Calculations on the point defect Li_i (q = 0) in CaMg6ZnO8 in P4/mmm (32-atom host supercell, chemical potentials taken from the elemental phases) with DFT-PBEsol yield a defect formation energy of 3.35 eV.
With DFT (LDA), we obtain for the (101) surface of L10 AuCu in P4/mmm (19.9 Å film) a vacuum work function of 5.36 eV.
With DFT-HSE06, we obtain for WCr in Imma a computed band-gap energy of 0.00 eV.
With DFT-PBEsol, we obtain for the (110) surface plane of Hf2Zr2NbN5 in I4mm (film thickness 6.7 Å) a surface energy σ of 1.64 J/m².
Calculations on the point defect Li_Pd (site 1 of 2) in D022 NbPd3 in I4/mmm (6.67% Li substitution) with DFT-r2SCAN yield an electronic density of states near the Fermi level (within about 0.4 eV) of 0.506 states/eV per atom.
Calculations on the (100) surface plane of Ni5O8 in C2/m (film thickness 4.5 Å) with DFT-HSE06 (remark: not the ground state) yield an ionisation energy of 6.76 eV.
Calculations on a neutral Ga vacancy in SrPd2Ga3 in P6/mmm (36-atom cell) with DFT-PBEsol yield an electronic density of states near the Fermi level (within about 0.4 eV) of 0.506 states/eV per atom.
Calculations on the (101) surface plane of Ti4VFe5 in P4/mmm (film thickness 11.4 Å) with PET-OMat-S (machine-learned potential) yield a surface energy σ of 2.78 J/m².
Calculations on the point defect Pd_Cu in CuO in P42/mmc (5% Pd substitution) with DFT-HSE06 yield an electronic density of states near the Fermi level (within about 0.4 eV) of 0.368 states/eV per atom.
With PET-OMAD-S (machine-learned potential), we obtain for the point defect V_S (q = 0) in CuSn2S4 in Fd-3m (28-atom host supercell, chemical potentials taken from the elemental phases) a defect formation energy of 1.09 eV.
With r2SCAN+D4, we obtain for BaSr2O3 in Immm an atomic volume of 18.4 Å3/atom.
Calculations on CuAg4Au3Al in Cm with DFT-PBEsol yield an electronic density of states near the Fermi level (within about 0.4 eV) of 0.291 states/eV per atom and a ΔH_mix relative to Ag4Au4Al (Cm) and Cu4Ag4Al (Cm) of -17.69 meV/atom.
With optPBE-vdW, we obtain for Ca2BiS in R-3m (remark: doubtful: it includes the strain energy of another functional's geometry) an E_form of -1.54 eV/atom.
Calculations on a (11-20) slab of BaAgSi (≈11-Å-thick layer, indices in the ordered crystal's lattice basis) with DFT-r2SCAN yield a vacuum work function of 3.18 eV.
With RS-DDH, we obtain for the point defect V_Ta (q = 0) in NaBi2TaO6 in R3 (40-atom host supercell) a computed largest gap near E_F of 2.095 eV, a computed HOMO-LUMO gap of 0.000 eV, a M_tot per cell of 1 Bohr magnetons and a highest spin magnetic moment among all atomic sites of 0.057 Bohr magnetons.
Calculations on Hf2ZrNbN4 in P-6m2 with DFT-PBEsol yield an electronic density of states near the Fermi level (within about 0.2 eV) of 0.357 states/eV per atom, a G_Hill of 164.6 GPa, an aggregate Young's modulus Y (VRH) of 414.6 GPa, an elastic stiffness c11 of 533.2 GPa, an elastic stiffness c12 of 156.5 GPa and an elastic stiffness c13 of 164.7 GPa.
With DFT-PBEsol, we obtain for rhombohedral ScF3 in R-3c a lattice constant a of 5.669 Å and a unit-cell parameter c of 13.91 Å.
With DFT-r2SCAN, we obtain for the point defect S_N (site 3 of 4) in Ga3Al3N4P2 in P3m1 (1 out of 12) a lattice constant a of 3.397 Å, a unit-cell parameter c of 16.93 Å, an average nearest-neighbor distance at the 4-coordinate dopant site of 2.352 Å and a per-atom volume change ΔV/V_0 of 4.014 %.
Calculations on the point defect Vac_Ti (q = 0) (site 1 of 2) in ZrTi2VS8 in P-1 (36-atom host supercell, chemical potentials taken from the elemental phases) with r2SCAN+D3(BJ)-ATM (remark: doubtful: it includes the strain energy of another functional's geometry) yield a defect formation energy of 6.65 eV.
With DFT-r2SCAN, we obtain for CdO in Fm-3m an atomic volume of 13.2 Å3/atom. As measured, it has a volume of 12.94 Å³/atom (diffraction).
Calculations on the (100) surface plane of Zn2GaPN4 in I-4 (film thickness 8.9 Å) with DFT (LDA) (remark: doubtful: it includes the strain energy of another functional's geometry) yield a surface energy σ of 3.05 J/m².
With DFT-PBEsol, we obtain for the point defect V_Si (q = 0) (site 2 of 2) in a sheet of SiAs2 (48-atom host supercell) a computed largest gap near E_F of 0.400 eV and a computed HOMO-LUMO gap of 0.400 eV.
With DFT-r2SCAN, we obtain for HfZr7Au8In4 in Amm2 an E_form of -0.61 eV/atom.
With DFT-PBEsol, we obtain for HfZr3SiC2 in Cmcm a bulk modulus B of 175 GPa.
Calculations on a nanosheet of CuBi in Pmma (2L) with HSE06+D3(BJ) (remark: doubtful) yield a vacuum work function of 4.01 eV.
With DFT-r2SCAN, we obtain for the (110) surface plane of VMo in Fd-3m (film thickness 4.3 Å) an electronic density of states near the Fermi level (within about 0.2 eV) of 1.464 states/eV per atom.
With PET-OMat-S (machine-learned potential), we obtain for a neutral Ce vacancy in CeRh3B2 in P6/mmm (36-atom cell, from the pure elements) a defect formation energy of 2.81 eV.
Calculations on SmPdZn in P-62m with optPBE-vdW yield an electronic density of states near the Fermi level (within about 0.2 eV) of 2.734 states/eV per atom, a DOS spin polarization near E_F of 85.07 % and a highest spin magnetic moment among all atomic sites of 5.461 Bohr magnetons.
With DFT-PBEsol, we obtain for AgCd2AlSe4 in I-42m an atomic volume of 26.0 Å3/atom.
With SCAN+rVV10, we obtain for the point defect V_Bi (q = 0) in BaCaBiBr in R-3m (32-atom host supercell, chemical potentials taken from the elemental phases) (remark: doubtful: it includes the strain energy of another functional's geometry) a defect formation energy of 3.80 eV.
Calculations on the (11-20) surface plane of Pd3Ge4 in R-3m (film thickness 7.9 Å) with DFT-HSE06 (remark: doubtful: it includes the strain energy of another functional's geometry) yield a surface energy σ of 0.95 J/m².
With BEEF-vdW, we obtain for the (001) surface plane of Hf2N in Pnnm (film thickness 9.6 Å) (remark: doubtful: it includes the strain energy of another functional's geometry) a surface energy σ of 2.42 J/m².